FeGaSn (Pmmm) was studied in LDA (remark: not the ground state; doubtful), where its mean atomic volume equals 16.2 A^3/atom. Within EAM (force field), NiPtCo4 (#187) is found to have a mean atomic volume of 11.7 A^3/atom. MoSnS2Se2 (#12) was studied in r2SCAN+rVV10, where its mean atomic volume equals 22.7 A^3/atom. CuIn2Sb (#38) was studied in GGA-PBEsol, where its mean atomic volume equals 25.0 A^3/atom. InHg2AgSe4 (#5) was studied in GGA-PBEsol, where its mean atomic volume equals 28.2 A^3/atom. Ga3Al2As5 (I-4m2) (-2% biaxial strain in the (001) plane) was studied in GFN1-xTB (tight binding), where its mean atomic volume equals 22.6 A^3/atom. Within MACE-MPA-0 (machine-learned potential), Fe2CrS4 (#8) is found to have a mean atomic volume of 14.2 A^3/atom. Within MACE-MPA-0 (machine-learned potential), TiMnAgS4 (#74) ((001) plane strained biaxially by -1.5%) is found to have a mean atomic volume of 19.6 A^3/atom. In2Ga3As4Sb (I-4m2) (+1% uniaxial strain along [100]) was studied in r²SCAN, where its mean atomic volume equals 26.3 A^3/atom. C4H4N2O3 (#2) (pressure: 6 GPa) was studied in r2SCAN+D4, where its mean atomic volume equals 7.4 A^3/atom. Measurements on C4H4N2O3 (P-1) at ambient pressure find a volume of 9.08 Å³/atom (150 K, diffraction). Na3BrI2 (#8) (Cm chemical order, 50% hetero-pairs) was studied in PET-OMat-S (machine-learned potential), where its mean atomic volume equals 42.6 A^3/atom. PbTi2SiO6 (Fm-3m) (at 8 GPa) was studied in GGA-PBEsol, where its mean atomic volume equals 11.2 A^3/atom. Within SevenNet-0 (machine-learned potential), TaTiPt10 (Pmmm) is found to have a mean atomic volume of 15.8 A^3/atom. FeMnNb (#74) (uniaxially strained by +1% along [100]) was studied in PET-OMat-S (machine-learned potential), where its mean atomic volume equals 13.1 A^3/atom. Within MACE-MPA-0 (machine-learned potential), AlBSb2 (R3m) is found to have a mean atomic volume of 23.8 A^3/atom. Within r2SCAN+D3(BJ), Sn6H16O4P2 (#2) ((100) plane strained biaxially by +0.75%) is found to have a mean atomic volume of 15.4 A^3/atom. Within r²SCAN, MoTaNb2 (#225) is found to have a mean atomic volume of 17.3 A^3/atom. MgO (magnesium monoxide) (#160) was studied in SevenNet-l3i5 (machine-learned potential), where its mean atomic volume equals 12.3 A^3/atom. When MgO (Fm-3m) is measured, the volume is 9.34 Å³/atom (diffraction). Within LDA, PbTe (lead monotelluride) (#194) (uniaxially strained by -2% along [0001]) is found to have a mean atomic volume of 33.4 A^3/atom. In experiments on unstrained PbTe (Fm-3m), the volume is 33.73 Å³/atom (diffraction). Within r2SCAN+D3(BJ), TeSO4 (#15) is found to have a mean atomic volume of 18.6 A^3/atom. Within LDA, KCsGe2As2 (#156) is found to have a mean atomic volume of 27.3 A^3/atom. CoAsS3 (#12) was studied in LDA, where its mean atomic volume equals 17.0 A^3/atom. Within GGA-PBEsol, V6ZrHfN8 (#69) is found to have a mean atomic volume of 9.4 A^3/atom. Within HSE06, Bi2HgHf6 (#189) is found to have a mean atomic volume of 22.7 A^3/atom. Within r²SCAN, Ca2Si3O8 (#12) is found to have a mean atomic volume of 10.4 A^3/atom. Ti2NaO4 (#227) was studied in r²SCAN, where its mean atomic volume equals 11.5 A^3/atom. When Ti2NaO4 (Pnma) is measured, the volume is 10.51 Å³/atom (diffraction). Y2La8Sb2SeS3 (#12) was studied in GGA-PBEsol, where its mean atomic volume equals 29.0 A^3/atom. AuCoO2 (P63/mmc) was studied in r²SCAN, where its mean atomic volume equals 10.9 A^3/atom. Within PET-OMat-S (machine-learned potential), Cu4W3NbTi4 (#2) is found to have a mean atomic volume of 15.0 A^3/atom. Within SCAN+rVV10, AgAu5Sb (#123) ((100) plane strained biaxially by -3%) is found to have a mean atomic volume of 18.7 A^3/atom. Within SevenNet-0 (machine-learned potential), Hf2Si (dihafnium silicide) (#62) is found to have a mean atomic volume of 19.1 A^3/atom. RhCd3Cu4 (I4/mmm) was studied in HISS, where its mean atomic volume equals 15.2 A^3/atom.